DFT results

crystal & symmetry & system & expt. & theory & remark & result \\
\hline
Nb2AlC MAX phase & - & zinc substitutional on aluminum, substitution level 1/8 & - & DFT (PBEsol) & - & DOS within ~0.4 eV of E_F 0.374 states/eV per atom \\
Ge7C & P-3m1, trigonal & boron substitutional on carbon, 16.7% B doping & - & DFT (PBEsol) & - & DOS within ~0.4 eV of E_F 0.116 states/eV per atom \\
ZrWGa6 & C2/m, monoclinic & germanium substitutional on gallium (next to 8 Ga, 3 W and 1 Zr), 16.7% Ge doping & - & DFT-LDA & - & DOS within ~0.4 eV of E_F 0.449 states/eV per atom \\
Pb4SiGe7 & P3m1, trigonal & - & - & DFT (PBEsol) & - & DOS within ~0.4 eV of E_F 0.232 states/eV per atom \\
Hf2Ti2CN & Pm, monoclinic & vanadium substitutional on hafnium (next to 2 C and 1 N), 12.5% V doping & - & DFT (PBEsol) & - & DOS within ~0.4 eV of E_F 0.552 states/eV per atom \\
La3InC & Pm-3m & - & - & DFT (PBEsol) & - & DOS within ~0.4 eV of E_F 0.736 states/eV per atom \\
face-centered cubic platinum & - & - & - & DFT (PBEsol) & doubtful & DOS within ~0.4 eV of E_F 1.494 states/eV per atom \\
GeSi5C5Sn & P3m1, trigonal & gallium substitutional on silicon (site 1 of 5), substitution level 1/15 & - & DFT (PBEsol) & - & DOS within ~0.4 eV of E_F 0.105 states/eV per atom \\
SrPtAs & P63/mmc, hexagonal & gallium substitutional on arsenic, substitution level 1/8 & - & AM05 & doubtful & DOS within ~0.4 eV of E_F 0.508 states/eV per atom \\
C15 KBi2 & - & neutral oxygen in an interstitial position, cell size N_atoms = 24 & - & r2SCAN meta-GGA & doubtful: the k-mesh, or the interpolation on it, may be too coarse & DOS within ~0.4 eV of E_F 0.302 states/eV per atom \\
WMo3Se2Te6 & - & neutral tungsten-on-tellurium antisite (site 5 of 6) in a sheet, cell size N_atoms = 24 & - & r2SCAN meta-GGA & - & DOS within ~0.4 eV of E_F 0.263 states/eV per atom \\
ZnCd2Mn3Te6 & P312, trigonal & - & - & r2SCAN meta-GGA & not the ground state & DOS within ~0.4 eV of E_F 0.168 states/eV per atom; spin polarisation near the Fermi level 37.51 %; maximum atom-resolved spin moment 4.441 Bohr magnetons \\
Hf2SSeTe2 & Cm, monoclinic & neutral selenium vacancy, cell size N_atoms = 36 & - & DFT-LDA & - & DOS within ~0.4 eV of E_F 0.275 states/eV per atom \\
HfVO4 & Cmmm, orthorhombic & neutral hafnium-on-vanadium antisite, cell size N_atoms = 24 & - & BLYP & - & DOS within ~0.4 eV of E_F 0.318 states/eV per atom; spin polarisation near the Fermi level 99.15 %; net μ_spin per cell 2.999 Bohr magnetons; maximum atom-resolved spin moment 1.200 Bohr magnetons \\
Ti3CN2 & P-3m1, trigonal & boron substitutional on nitrogen, 25% B doping & - & WC & - & DOS within ~0.4 eV of E_F 0.348 states/eV per atom \\
Nb3S2O2 & Pm, monoclinic & - & - & DFT-LDA & - & DOS within ~0.4 eV of E_F 0.389 states/eV per atom \\
ZrTi2N3 & P-3m1, trigonal & niobium substitutional on zirconium, 25% Nb doping & - & r2SCAN meta-GGA & - & DOS within ~0.4 eV of E_F 0.401 states/eV per atom \\
AgAl5 & C2/m, monoclinic & tin substitutional on aluminum (next to 2 Ag and 10 Al), substitution level 1/30 & - & DFT-LDA & - & DOS within ~0.4 eV of E_F 0.367 states/eV per atom \\
hcp palladium & - & - & - & DFT (PBEsol) & - & DOS within ~0.4 eV of E_F 1.889 states/eV per atom \\
Zr4Al2CN & P-3m1, trigonal & neutral aluminum vacancy, cell size N_atoms = 32 & - & DFT (PBE) & - & DOS within ~0.4 eV of E_F 0.463 states/eV per atom \\
zincblende manganese mononitride & - & oxygen substitutional on nitrogen, substitution level 1/16 & - & r2SCAN+rVV10 & - & DOS within ~0.4 eV of E_F 0.719 states/eV per atom; spin polarisation near the Fermi level -40.31 %; net μ_spin per cell 23.55 Bohr magnetons; maximum atom-resolved spin moment 3.018 Bohr magnetons \\
FePt2Ni & P4/mmm, tetragonal & aluminum substitutional on nickel, 25% Al doping & - & DFT-LDA & - & DOS within ~0.4 eV of E_F 1.085 states/eV per atom; spin polarisation near the Fermi level -20.87 %; net μ_spin per cell 14.5 Bohr magnetons; maximum atom-resolved spin moment 2.853 Bohr magnetons \\
MnP-type nickel germanide & - & - & - & PBE+rVV10L & - & DOS within ~0.4 eV of E_F 0.337 states/eV per atom \\
InGaAsSb & P3m1 & Sn substituting for Sb, under +0.5% of biaxial strain in the (0001) plane (on the ordered crystal's own axes), 25% Sn & - & WC & - & DOS within ~0.4 eV of E_F 0.197 states/eV per atom \\
Ag3Sb & Pmmn & - & - & SCAN & - & DOS within ~0.4 eV of E_F 0.206 states/eV per atom \\
cubic CuRh2O4 & - & - & CuRh2O4 (I41/amd): ordered moment 0.56 μB (for Cu, reduced by quantum fluctuations, at 4 K, by neutron diffraction, on a powder) & DFT (PBEsol) & - & DOS within ~0.4 eV of E_F 0.646 states/eV per atom; spin polarisation near the Fermi level -24.94 %; maximum atom-resolved spin moment 0.208 Bohr magnetons \\
Y4Ge3 & I-43d, cubic & arsenic substitutional on germanium, 16.7% As doping & - & r2SCAN meta-GGA & - & DOS within ~0.4 eV of E_F 0.601 states/eV per atom \\
zirconium nitride (ZrN) & P63/mmc, hexagonal & - & - & DFT-LDA & - & DOS within ~0.4 eV of E_F 0.271 states/eV per atom \\
Sn2Si3C4Ge & Cm, monoclinic & arsenic substitutional on carbon (next to 4 Sn), substitution level 1/12 & - & optB88-vdW & - & DOS within ~0.4 eV of E_F 0.166 states/eV per atom \\
NbMoS2Se2 & - & atomically thin sheet & - & GFN1-xTB (tight binding) & - & DOS within ~0.4 eV of E_F 0.600 states/eV per atom \\
Fe3Co & Pmma & Ni substituting for Co, 12.5% Ni & - & DFT (PBEsol) & doubtful & DOS within ~0.4 eV of E_F 0.817 states/eV per atom \\
WMo2TaN4 & P-6m2, hexagonal & - & - & r2SCAN meta-GGA & - & DOS within ~0.4 eV of E_F 0.323 states/eV per atom \\